Computed values

compound & symmetry & system & theory & remark & result & experiment \\
\hline
carbon diselenide & No. 136 & started as P41212 & SG4 & doubtful: it includes the strain energy of another functional's geometry & energy per atom referenced to the P42/mnm structure -3.06 meV atom⁻¹ & - \\
L12 Fe3Ga & No. 221 & -2.25% uniaxial strain along [111] & LDA (VWN) & - & DOS near EF (about ±0.2 eV) 0.669 states/eV per atom; average Fermi velocity 2.551 10⁵ m/s; DOS spin polarization near EF 5.75 %; largest on-site spin moment 2.240 Bohr magnetons & unstrained Fe3Ga (Fm-3m): ordered moment 1.5 μB (for Fe, 298 K, site A) \\
Zn2InSb2 & I4/mmm & - & rMS-RPBEl & - & calculated bandgap energy 0.00 eV & - \\
L10 CoPt & P4/mmm & +2.25% shear strain between [100] and [001] & WC & - & DOS near EF (about ±0.2 eV) 1.107 states/eV per atom; average Fermi velocity 3.748 10⁵ m/s; DOS spin polarization near EF -64.76 %; largest on-site spin moment 1.932 Bohr magnetons; E_strained − E_unstrained 3.071 meV atom⁻¹; τ_shear 3.324 GPa & CoPt (P4/mmm): ordered moment 1.7 μB (for Co, on a powder) \\